MACE-MPA-0 (machine-learned potential) run on trigonal YTiSO6 (space group P312) finished: lowest Γ-point phonon frequency excluding acoustic modes (imaginary reported as negative) = 124.5 cm^-1
PBEsol run on L12 TiAl3 (space group Pm-3m) finished: unit-cell parameter a = 3.949 Å, calculated density = 3.473 g/cm³, mean nearest-neighbour distance = 2.792 Å; vs experiment: a = 4.001 Å (metastable L1_2, AuCu3 type, made by mechanical alloying); TiAl3 (I4/mmm): density 3.4 g/cm³
PBEsol run on beta-PtO2 (space group Pnnm), +2.4% biaxial strain in the (001) plane finished: calculated energy band gap = 0.57 eV; vs experiment: PtO2 (P-3m1): band gap 1.8 eV (nanostructure, quoted from Jin et al.)
SevenNet-0 (machine-learned potential) run on cubic PbSrHfZrO6 (space group F-43m) (remark: without LO-TO splitting) finished: highest Γ-point phonon frequency = 820 cm^-1
r2SCAN run on gallium nitride finished: formation energy = -0.65 eV/atom; vs experiment: formation enthalpy -37.7 kcal/mol (N2 equilibrium pressure)
LDA run on Pb2TiSnO6 (space group Pmm2), +2.4% biaxial strain in the (001) plane, other dimensions held finished: calculated minimum direct band gap = 1.610 eV
PBE run on rhombohedral LuNiFeO4 (space group R3m) finished: calculated energy band gap = 0.00 eV
SevenNet-l3i5 (machine-learned potential) run on MnCoTe (space group F-43m) finished: lowest Γ-point phonon frequency excluding acoustic modes (imaginary reported as negative) = 169.4 cm^-1
PBE run on monoclinic LiAuO2 (space group C2/c) finished: volume per atom = 13.6 Å³ per atom
LDA run on trigonal Ge2BiAsTe5 (space group P3m1) (remark: doubtful: the gap is so narrow that the bands may be inverted) finished: electron effective mass m* = 0.10 m₀
PET-OMAD-S (machine-learned potential) run on tetragonal LaCd4 (space group I4/mmm), +5.4% shear deformation between [100] and [001] finished: strain energy Es = 6.385 meV/atom, shear stress τ = 1.523 GPa
GW (G₀W₀@PBEsol) run on Al2PAs (space group P-4m2), +2% uniaxial strain along [110] finished: calculated energy band gap = 1.97 eV
WC run on monoclinic ZrTiSi2 (space group P21/m) finished: average DOS within approximately ±0.2 eV of the Fermi level = 0.298 states/eV per atom
PW91 run on MnFeNi6 (space group P4/mmm), -1.2% biaxial strain in the (110) plane finished: net spin moment = 1.23 μB/atom
PET-OMAD-S+D3(BJ) (machine-learned potential) run on monoclinic HfTiI8 (space group P2), uniaxial [100] strain of +1% finished: volume per atom = 34.2 Å³ per atom
HSE06@PBE run on Mg2CdZnO4 (space group P4/mmm), +2% biaxial strain in the (110) plane finished: calculated minimum direct band gap = 3.553 eV
PBE+D3(BJ) run on monoclinic indium monotelluride (space group C2/m) finished: lowest Γ-point phonon frequency excluding acoustic modes (imaginary reported as negative) = 42.04 cm^-1
EAM (force field) run on orthorhombic Fe4Ni (space group Fmmm), (001) plane strained biaxially by -2% finished: strain energy Es = 10.72 meV/atom, ⟨σ∥⟩ (tension positive) = -7.558 GPa
HSE06@PBE run on CuPt-ordered Ga2PAs finished: calculated energy band gap = 1.80 eV; vs experiment: Ga2PAs (alloy, F-43m): band gap 2.0 eV (300 K)
PBE run on tetragonal SrCu2O2 (space group I41/amd), (110) plane strained biaxially by -1% finished: calculated minimum direct band gap = 1.799 eV; vs experiment: SrCu2O2 (I41/amd): optical gap 3.34 eV (at an unstated temperature, by spectroscopic ellipsometry, on a polycrystal)
PET-MAD-S 1.6 (machine-learned potential) run on tetragonal GeHf5N8 (space group I-4) finished: lowest Γ-point phonon frequency excluding acoustic modes (imaginary reported as negative) = -58.54 cm^-1
MACE-MPA-0 (machine-learned potential) run on LaAg (space group Pm-3m) finished: volume per atom = 28.1 Å³ per atom; vs experiment: volume 26.58 Å³/atom (diffraction)
SevenNet-0 (machine-learned potential) run on AuPb2Ge2 (space group Aea2) finished: formation energy = 0.05 eV/atom
LDA run on tetragonal SnCdO2 (space group P4mm), with the lattice vectors of SnZnO2 finished: calculated energy band gap = 0.33 eV